DFT results

LDA gives cubic TaNiSi [F-43m] a DOS near E_F (about ±0.2 eV) of 0.714 states/eV per atom and an average Fermi velocity of 3.904 10⁵ m/s.
HSE06 gives TiSnS4 [P3m1] (+2% biaxial strain in the (0001) plane) a theoretical energy band gap of 1.04 eV.
PBE predicts that trigonal Al5GaP6 [P31m] (-1.6% isotropic strain within the (0001) plane) has an out-of-plane strain normal to (0001) of 0.769 %.
GW (G0W0@PBE) predicts that cubic perovskite BaSnO3 has a theoretical minimum direct band gap of 1.786 eV. In experiments on it, the smallest direct gap is 3.1 eV (cubic perovskite, single crystal, optical transmission).
SCAN gives orthorhombic CuGaPCl [I212121] (-1% isotropic strain within the (100) plane) a theoretical minimum direct band gap of 1.289 eV.
PBEsol gives orthorhombic Pt2GeSi [Pmc21] (uniaxially strained by +0.8% along [100]) a mean atomic volume of 15.6 Å^3/atom.
PBEsol gives monoclinic ZrO2 [P21/c] (+0.8% biaxial strain in the (010) plane) a mean atomic volume of 11.7 Å^3/atom. In experiments on unstrained ZrO2 (P21/c), the volume is 11.70 Å³/atom (diffraction).
PET-OMAD-S (machine-learned potential) gives orthorhombic TiTa [Cmmm] (uniaxially strained by -1.6% along [100]) (remark: without LO-TO splitting) a highest Γ-point phonon frequency of 182 cm-1.
PBEsol predicts that rhombohedral AgIn [R-3m] has a DOS near E_F (about ±0.2 eV) of 0.330 states/eV per atom and an average Fermi velocity of 12.18 10⁵ m/s.
MACE-MPA-0 (machine-learned potential) gives tetragonal Hf3MoC2N2 [P4mm] a lowest optical phonon frequency at Γ (imaginary shown as negative) of 88.89 cm-1.
PET-OMAD-S (machine-learned potential) gives Nb2Mo4IrPt [Pm] (+0.8% uniaxial strain along [010]) a mean atomic volume of 15.7 Å^3/atom.
PET-OMat-S+D3(BJ) (machine-learned potential) predicts that hexagonal WSeTe [P63mc] (-0.75% isotropic strain within the (0001) plane) has a total energy per atom referenced to zero strain of 1.499 meV atom⁻¹ and an average of the two in-plane principal stresses (tension taken as positive) of -1.460 GPa.
PET-OMAD-S (machine-learned potential) predicts that WSeO6 [P4/mmm] has a lowest optical phonon frequency at Γ (imaginary shown as negative) of -234.6 cm-1.
MACE-MPA-0 (machine-learned potential) predicts that cubic ReO3 (initial structure: Im-3) has a formation energy from the elements of -1.81 eV/atom. Experimentally, it has a formation enthalpy of -147 kcal/mol (298 K).
PBE gives orthorhombic Ta3NbC4 [Pmmm] (+1.5% [001] uniaxial strain, lateral dimensions fixed) an average nearest-neighbor distance of 2.232 Å, a distance from tantalum to the closest atom in its first coordination shell of 2.232 Å and a largest Ta–ligand distance in the first coordination shell of 2.267 Å.
PBEsol predicts that tetragonal BAlN2 [P-4m2] has a total energy with respect to the Cm structure of 4.97 meV atom⁻¹.
PBE+D3(BJ) gives NbWS4 [Cm] (+1.2% biaxial strain in the (100) plane) a mean atomic volume of 18.1 Å^3/atom.
PBEsol gives tetragonal BaSrTi2O6 [P4/mmm] (shear strain of +3% between the [110] and [001] directions) (remark: doubtful: the result may have an error that comes from the set-up or the analysis) an electron effective mass m* of 0.56 mₑ.
PBE gives orthorhombic W2GeSi3 [Amm2] (-2.25% isotropic strain within the (001) plane) a DOS near E_F (about ±0.2 eV) of 0.137 states/eV per atom.
PBEsol gives orthorhombic CuGaCl4 [Cmmm] (P = 2 GPa) a theoretical energy band gap of 0.25 eV.
PBEsol gives InGa4N3Sb2 [Cm] a mean atomic volume of 18.3 Å^3/atom.
vdW-DF-cx gives monoclinic MgZn5O6 [Cm] a mean atomic volume of 12.0 Å^3/atom.
PET-OMat-S (machine-learned potential) gives hexagonal TiSiC2 [P63mc] (remark: without LO-TO splitting) a highest Γ-point phonon frequency of 765 cm-1.
PBE+D3(BJ) predicts that trigonal Hf3S4Se2 [P-3m1] has a formation energy from the elements of -1.57 eV/atom.